Calculated properties

K$_2$MgO$_2$ (Immm) was studied in HSE06@PBE, where its theoretical smallest direct gap equals 2.625 eV.
Ca3CdF8 (Cmmm) (-3% uniaxial strain along [001], other dimensions held) was studied in SevenNet-l3i5 (machine-learned potential), where its energy relative to the unstrained cell equals 5.141 meV/atom and its uniaxial stress, positive in tension equals -4.033 GPa.
Within PBEsol, Mo$_3$C$_2$Si (P6$_3$/mmc) is found to have a bulk modulus of 267 GPa.
Within r2SCAN, a 2D form of GeBiSbTe4 (uniaxial Δa/a_0 = +3%, with a the shortest lattice vector) (remark: doubtful: the k-points may have missed a band edge, or a crossing of bands) is found to have a theoretical smallest direct gap of 1.013 eV.
Within r2SCAN, CaI$_2$ (calcium diiodide) (Pnnm) (uniaxially strained by +1.6% along [010]) is found to have a lowest optical phonon at the zone centre (negative if imaginary) of 32.09 cm⁻¹, a mean electronic relative permittivity of 3.547 and a long-wavelength refractive index (mean over directions) of 1.883. In experiments on unstrained CaI2 (P-3m1), the refractive index is 1.8 (at 410 nm).
Ti2NbAlC2 (P3m1) (at 12 GPa) was studied in PBE, where its lattice constant a equals 3.048 Å, its lattice constant c equals 18.28 Å, its density equals 5.413 g/cm³, its mean distance to the nearest neighbour equals 2.211 Å, its shortest distance from Al to its first shell of neighbours equals 2.775 Å and its longest distance from Al to its first shell of neighbours equals 3.048 Å.
ZnO (zinc monoxide) was studied in PBE (remark: without LO-TO splitting), where its highest zone-center phonon equals 511 cm⁻¹. In experiments on it, the highest zone-centre phonon is 551.7 cm⁻¹ (single crystal, 10 K, inelastic neutron scattering).
LiTi$_8$O$_{13}$ (R$\bar{3}$) (P = 2 GPa) was studied in PBEsol, where its change in volume equals -1.144 %.